Computed values

formula & symmetry & theory & result & measured \\
\hline
ZrScZn$_{4}$ & P6$_{3}$mc, hexagonal & HSE06 hybrid DFT & calculated VBM–CBM gap 0.00 eV & - \\
PbSe & Pm-3m, cubic & PET-MAD-S 1.6 (machine-learned potential) & V/N 26.6 Å^3/atom & PbSe (Fm-3m): volume = 28.71 Å³/atom (diffraction) \\